DFT results

Formula & Space group & observed & Functional & Calculated band gap [eV] \\
\hline
orthorhombic tetraindium triselenide & #58 & band gap = 0.62 eV (optical measurement) & HSE & 0.60 \\
Na2Cu2SeS & Pmmn & - & r2SCAN+rVV10 & 0.66 \\
Nb5BeSi2 & I4/mcm & - & r²SCAN & 0.00 \\
tetragonal SrCu2SiTe4 & #121 & - & HSE06+D3 & 0.30 \\
monoclinic tin tungsten oxide (Sn4WO11) & #14 & - & HSE & 3.65 \\
orthorhombic titanium niobium boride (Ti3Nb2B2) & #65 & - & r²SCAN & 0.00 \\
AlNbO3 & P-1 & - & HSE & 1.21 \\
monoclinic TlGeTe2 & #14 & - & G0W0 with spin-orbit coupling & 1.07 \\